crystal, space group, case, theory, remark, highest phonon wavenumber at q = 0 (without LO–TO splitting) [cm-1], experiment
NbP, I41md, -, DFT-PBE, without LO-TO splitting, 381, "highest zone-centre phonon 391 cm⁻¹ (single crystal, Raman at room temperature)"
B₆P (boron subphosphide), "R3̄m, #166", +0.5% uniaxial strain along [0001], DFT-PBE, without LO-TO splitting, 1035, -
ordered BiSbS₁.₅Te₁.₅, "Cm, #8", -, PET-MAD-S 1.6+D3(BJ) (machine-learned potential), without LO-TO splitting, 245, -
RuFeTe2Se2, P2/m, +1.5% biaxial strain in the (100) plane, PET-OMat-S (machine-learned potential), without LO-TO splitting, 276, -
CaCdO₂, "P4/mmm, #123", +3.6% biaxial strain in the (001) plane, PET-OMAD-S (machine-learned potential), without LO-TO splitting, 429, -
ordered Hf₀.₅Zr₁.₅MoN₃, "P3̄m1, #164", -, PET-MAD-S 1.6 (machine-learned potential), without LO-TO splitting, 512, -
beta-silicon nitride, -, "-3% uniaxial strain along [1-100], other dimensions held", DFT-r2SCAN, without LO-TO splitting, 1104, "unstrained Si3N4 (beta, P63/m): highest zone-centre phonon 1045 cm⁻¹ (ceramic, 300 K, micro-Raman)"
ordered Sn₀.₅Si₀.₅O₂, "Cmmm, #65", "+2.4% biaxial strain in the (010) plane, other dimensions held", DFT-PBEsol, without LO-TO splitting, 780, -
Sb₂STe₂, "R3m, #160", at 6 GPa, PBE+D3(BJ), without LO-TO splitting, 227, -
Pb2ZrNbO6, P4mm, -, SevenNet-0 (machine-learned potential), without LO-TO splitting, 570, -
ordered Ge₀.₆₂₅Si₀.₃₇₅, "P3m1, #156", "+3.6% uniaxial strain along [1-100], other dimensions held", DFT-PBEsol, without LO-TO splitting, 452, -
2H-copper aluminum oxide, "P6₃/mmc, #194", "-3.6% biaxial strain in the (0001) plane, other dimensions held", rigid-ion Morse (force field), without LO-TO splitting, 1036, "unstrained CuAlO2 (delafossite 3R, R-3m): highest zone-centre phonon 773 cm⁻¹ (powder, 300 K, Raman spectroscopy)"
cubic mercury telluride, "F4̄3m, #216", -, PBE+D3, without LO-TO splitting, 110, "HgTe (zinc blende, F-43m): highest zone-centre phonon 116 cm⁻¹ (film, 1.5 K, resonant Raman scattering)"
TeMoS6, P4/mmm, -, PET-MAD-S 1.6 (machine-learned potential), without LO-TO splitting, 405, -
TiSiO₄ (titanium orthosilicate), "C2, #5", -, rigid-ion Morse (force field), without LO-TO splitting, 1066, -
Pb2TiSnO6, P4/mmm, -, SevenNet-0 (machine-learned potential), without LO-TO splitting, 715, -
BN (boron nitride), "P6₃/mmc, #194", -, GFN1-xTB (tight binding), without LO-TO splitting, 1255, "highest zone-centre phonon 1370 cm⁻¹ (hexagonal, Lorentz oscillator parameters from literature infrared data)"
L10 NiZn, -, "+3% biaxial strain in the (001) plane, other dimensions held", DFT-PBEsol, without LO-TO splitting, 247, -
Ga₅SbN₄As₂, "P3m1, #156", -, PET-MAD-S 1.6 (machine-learned potential), without LO-TO splitting, 652, -
rock-salt vanadium carbide, -, -, rev-vdW-DF2, without LO-TO splitting, 551, -
ordered Zr₀.₅Ti₀.₅, "Pm3̄m, #221", at 15 GPa, DFT-PBE, without LO-TO splitting, 235, -
GeO2, I41/amd, -, DFT-PBE, without LO-TO splitting, 769, "GeO2 (rutile-type, P42/mnm): highest zone-centre phonon 873 cm⁻¹ (300 K, micro-Raman spectroscopy)"
ZnPbSi, "P6₃/mmc, #194", -, DFT-PBEsol, without LO-TO splitting, 182, -
ScYN₂, "I4₁/amd, #141", -, MACE-MPA-0 (machine-learned potential), without LO-TO splitting, 482, -
silicon-III, -, "+2% biaxial strain in the (001) plane, other dimensions held", DFT (LDA), without LO-TO splitting, 449, "unstrained Si (diamond cubic, Fd-3m): highest zone-centre phonon 520 cm⁻¹ (single crystal, micro-Raman)"
Sc₂Te₂Se, "I4̄m2, #119", -, DFT (LDA), without LO-TO splitting, 299, -
RbN₂, "I4/mmm, #139", on the lattice of CsN2, DFT-PBE, without LO-TO splitting, 1802, -
GaAl₂PAs₂, "P3m1, #156", at 2 GPa, DFT-PBEsol, without LO-TO splitting, 433, -
WS₃ (tungsten trisulfide), "Pm3̄m, #221", +4.5% biaxial strain in the (001) plane, optB88-vdW, without LO-TO splitting, 370, -
ordered Sn₀.₁₂₅Ge₀.₁₂₅Si₀.₇₅, "P4̄2m, #111", -, SevenNet-l3i5 (machine-learned potential), without LO-TO splitting, 438, -
ordered GaTa₀.₅Nb₀.₅N₂, "P6̄m2, #187", -, PET-OMat-S (machine-learned potential), without LO-TO splitting, 674, -
SnSiSb2, R3m, -, PBE+D3(BJ), "doubtful: differences from other cells or methods may come from unequal k-meshes, smearings or other settings; without LO-TO splitting", 374, -